compound, symmetry, system, method, remark, result, experimental value
NiTi7Si8, "Pm, monoclinic", -2.4% (001) biaxial strain, SevenNet-l3i5 (machine-learned potential), -, cell volume per atom 14 Å^3/atom, -
alpha-molybdenum ditelluride, -, external pressure of 1 GPa, rev-vdW-DF2, -, a 3.517 Å; c 13.85 Å; mass per unit volume 7.860 g/cm3; ⟨dNN⟩ 2.726 Å; distance from tellurium to the closest atom in its first coordination shell 2.726 Å; d_max from Te to its first coordination shell 2.726 Å, "MoTe2 (2H, P63/mmc) at ambient pressure: a = 3.521, c = 13.966 Å (XRD); MoTe2 (hexagonal, P63/mmc) at ambient pressure: density 7.7 g/cm³ (298 K)"
Ruddlesden-Popper Sr2TiO4, I4/mmm, at 15 GPa, rigid-ion Morse (force field), -, cell volume per atom 13 Å^3/atom, Sr2TiO4 (I4/mmm) at ambient pressure: volume 13.58 Å³/atom (diffraction)
Ge2SiN4, "P21/m, monoclinic", "-2.4% biaxial strain parallel to (010), zero out-of-plane strain", DFT (PBEsol), -, calculated minimum direct energy gap 3.108 eV, -
InB5P6, Amm2, -, PBE+D2, -, density of states N(E) averaged over approximately EF ± 0.4 eV 0.094 states/eV per atom, -
SnSi7C4, "P3m1, trigonal", -, AM05, -, density of states N(E) averaged over approximately EF ± 0.4 eV 0.219 states/eV per atom, -
Ni4Pt2FePd, "Pmmm, orthorhombic", -, DFT-LDA, -, formation energy -0.1 eV atom⁻¹, -
CdAg2SiSe4, "I-4, tetragonal", -, DFT (PBEsol), -, cell volume per atom 25 Å^3/atom, -
AlGa3Na, "P6/mmm, hexagonal", -, PET-MAD-S 1.6 (machine-learned potential), -, cell volume per atom 19 Å^3/atom, -
NbMo3O8, "P2/m, monoclinic", -, DFT (PBE), -, average distance from the Mo site to its 6 nearest neighbors 2.047 Å, -
Al3GaSb4, P-43m, -1% biaxial strain in the (001) plane, mBJ, -, calculated E_gap 1.1 eV, -
rutile titanium dioxide, "P42/mnm, tetragonal", +0.75% (001) biaxial strain, MACE-MPA-0 (machine-learned potential), without LO-TO splitting, highest optical phonon frequency at Γ 746 cm^-1, "unstrained TiO2 (rutile, P42/mnm): highest zone-centre phonon 826 cm⁻¹ (single crystal, B2g mode)"
AlBNP, P3m1, -, GW (G0W0 from PBEsol), -, calculated E_gap 2.1 eV, -
Nb2KRbO6, "P4/mmm, tetragonal", uniaxial strain ∥ [001]: -0.8%, TPSS, -, me* 0.39 mₑ, -
NbTaK2S6, "R3m, rhombohedral", external pressure of 4 GPa, DFT (PBE), -, calculated E_gap 0.2 eV, -
RhCo3, Cmc21, -, DFT (PBE), -, total magnetic moment per atom 1.4 μB/atom, -
PbHgS2, R-3m, -, DFT-LDA, -, a 4.000 Å; c 19.16 Å; mass per unit volume 8.851 g/cm3; ⟨dNN⟩ 2.770 Å; distance from lead to the closest atom in its first coordination shell 2.892 Å; d_max from Pb to its first coordination shell 2.892 Å, -
IrPtSi, "F-43m, cubic", -, WC, -, density of states N(E) averaged over approximately EF ± 0.2 eV 0.292 states/eV per atom; mean Fermi velocity ⟨vF⟩ 10.57 10⁵ m/s, -
NbTiCAs, "R3m, rhombohedral", -, DFT (r2SCAN), -, calculated E_gap 0.0 eV, -
GeBi2Sb2Te7, P3m1, -, HSE06@PBE, "doubtful: the step to a band edge, which was taken from another method's bands, may not hold here", calculated E_gap 0.4 eV, -
SnHfO4, "P21/m, monoclinic", constrained to the HfTiO4 lattice, rev-vdW-DF2, -, hole eff. mass (directional harmonic avg.) 1.847 mₑ, -
Mo2WHfN4, "P3m1, trigonal", -, optB88-vdW, -, calculated E_gap 0.0 eV, -
SnWS4, Imma, -, DFT (r2SCAN), -, density of states N(E) averaged over approximately EF ± 0.4 eV 0.346 states/eV per atom, -
NbW2Ta, P4mm, -, DFT (PBEsol), -, bulk modulus 255 GPa, -
ilmenite NaSbO3, R-3, -, DFT (PBEsol), -, static relative permittivity 8, -
indium sulfide, "R-3m, rhombohedral", +1.5% (0001) biaxial strain, PBE+D3(BJ), -, ΔE vs. the undeformed cell 4.169 meV/atom; half-trace of the in-plane stress tensor (compression negative) 2.017 GPa, -
Al3GaN4, "Pm, monoclinic", "+2% biaxial strain parallel to (010), zero out-of-plane strain", DFT (PBEsol), -, me* 0.26 mₑ, -
Cd5SSe2Te2, "R3m, rhombohedral", constrained to the Hg5SSe2Te2 lattice, DFT (PBE), doubtful: the gap is so narrow that the bands may be crossed or inverted, calculated E_gap 0.0 eV, -
CuVBr2F, "P2/m, monoclinic", -, DFT (PBEsol), -, cell volume per atom 19 Å^3/atom, -
Zn4Se3Te, "Cm, monoclinic", "+3% [010] uniaxial strain, lateral dimensions fixed", DFT-LDA, -, ΔE vs. the undeformed cell 7.044 meV/atom; applied uniaxial stress (σ > 0 for tension) 3.171 GPa, -
V2Nb3TaC3, "Cm, monoclinic", -, MACE-MPA-0 (machine-learned potential), -, cell volume per atom 13 Å^3/atom, -
Sn2Si3Ge5, "Imm2, orthorhombic", -, SevenNet-0 (machine-learned potential), without LO-TO splitting, highest optical phonon frequency at Γ 337 cm^-1, -